Simulation summary

At the r2SCAN meta-GGA level, the (100) facet of Al1 As3 Ga2 (space group C2) (18.0-Å-thick slab) shows a conduction band minimum below the vacuum level of 4.0 eV.

At the DFT-LDA level, the (010) facet of Ge1 Si2 Sn3 (space group Cm) (slab thickness 6.4 Å, H-passivated) (remark: doubtful: it includes the strain energy of another functional's geometry) shows a γ (relative to bulk and molecular H2) of 0.128 J m-2.

At the HSE06 hybrid DFT level, the (11-20) facet of Be2 Hf1 (space group P6/mmm) (5.6-Å-thick slab) shows a work function φ of 4.4 eV.

At the TASK level, a 2D form of O3 Sn1 Zr1 (space group R-3) (3 ML) shows an ionization potential of 5.2 eV.

According to DFT (PBEsol), a neutral missing Sc atom (v_Sc) (14-fold site) in Ga1 Pt1 Rh2 Sc4 (space group R-3m) (calculated in a cell of 32 atoms) has a near-Fermi-level density of states (DOS, window half-width ≈ 0.4 eV) of 0.536 states/eV per atom.

At the PBE0@PBE level, the (001) surface of rock-salt AgCl (space group Fm-3m) (8.2 Å film) shows a computed lowest direct band-gap energy E_dir of 4.880 eV. When bulk AgCl (Fm-3m) is measured, the smallest direct gap is 5.1 eV (roughly, at an unstated temperature, from the absorption edge).

At the r2SCAN meta-GGA level, a neutral missing Al atom (v_Al) (4-fold site) in Al4 La1 (space group I4/mmm) (La-rich limit, 25-atom supercell) shows a formation energy E_f of 0.1 eV.

According to r2SCAN meta-GGA, Ca2 Ir1 Rh1 Si2 (space group P2_1/m) has a crystal density of 6.082 g cm⁻³, an average nearest-neighbor distance of 2.637 Å, a lattice parameter a of 6.947 Å, a unit-cell parameter b of 4.117 Å, a length of lattice vector c of 8.237 Å and an angle β between the conventional lattice vectors a and c of 90.00 deg.

At the SevenNet-0 (machine-learned potential) level, Co8 Nb1 Ru4 Ta1 W2 (space group I4mm) shows a heat of formation of -0.1 eV/atom.

According to AM05, a Hf-on-Ta substitution (Hf_Ta) in Mo1 Ta1 W6 (space group P4/mmm) (1 in every 4 substituted) has a near-Fermi-level density of states (DOS, window half-width ≈ 0.4 eV) of 0.420 states/eV per atom.

At the OFR2 level, Ga substituting for Zn in HfZrZn4 (space group F-43m) (1 in 16) shows a near-Fermi-level density of states (DOS, window half-width ≈ 0.4 eV) of 0.926 states/eV per atom.

According to DFT (PBEsol), the (101) facet of Ti1 Zn1 Zr4 (space group P4/mmm) (9.0-Å-thick slab) has a specific surface energy of 2.0 J m-2.